Cu₂Se₄ThTl₂ (C2/m) by r²SCAN+rVV10 -> field gradient Vzz (Th) 9.09 ×10²¹ V/m², field gradient's asymmetry (Th) 0.08, quadrupole coupling size (Th) 683 MHz, highest NQR line (Th) 205 MHz
MgNY₂ (P6₃/mmc) by r2SCAN (remark: metallic, and in good metals electrons carry most of the heat) -> bulk over shear modulus 1.89, longitudinal sound speed 5.23 km/s, transverse sound speed 2.92 km/s, mean sound speed 3.25 km/s, Debye temperature 345 K, minimum lattice thermal conductivity 0.78 W/(m K)
Al₄CaPd₂Sr (Amm2) by r2SCAN -> interband ε2 (0.5 eV) 48, interband ε2 (0.75 eV) 53, interband ε2 (1 eV) 28, interband ε2 (1.25 eV) 17, interband ε2 (1.5 eV) 13, interband ε2 (2 eV) 9.9
Ca₃O₇Ti₂ (Imm2) by r2SCAN -> calculated least direct gap 3.08 eV; vs observed: Ca3O7Ti2 (Cmc21): band gap = 3.94 eV (single crystal, 300 K, optical absorption)
FeGa₈Lu₂ (P4/mmm) by r2SCAN -> electrons per atom (filled shells, Lu 5d) 2.6, band centre from the Fermi level (filled shells, Lu 5d) -3.13 eV, electrons per atom (filled shells, Lu 4f) 14, band centre from the Fermi level (filled shells, Lu 4f) -4.93 eV, electrons per atom (filled shells, Fe 3d) 6.9, band centre from the Fermi level (filled shells, Fe 3d) -2.31 eV
CInZr₃ (Cmcm) by r2SCAN -> calculated band gap 0.00 eV
NbCr3Ga2C2 (P3m1) by r2SCAN -> states at the Fermi level per eV per atom of its element (Nb 4d) 0.54, states at the Fermi level per eV per atom of its element (Cr 3d) 0.36, states at the Fermi level per eV per atom of its element (Ga 4s) 0.014, states at the Fermi level per eV per atom of its element (Ga 4p) 0.13, states at the Fermi level per eV per atom of its element (C 2p) 0.074
GeLa₄Rh (C2/c) by r2SCAN -> field gradient Vzz (Rh) 18.3 ×10²¹ V/m², field gradient's asymmetry (Rh) 0.30, field gradient Vzz (Ge) 7.01 ×10²¹ V/m², field gradient's asymmetry (Ge) 0.24, quadrupole coupling size (Ge) 33.2 MHz, highest NQR line (Ge) 5.51 MHz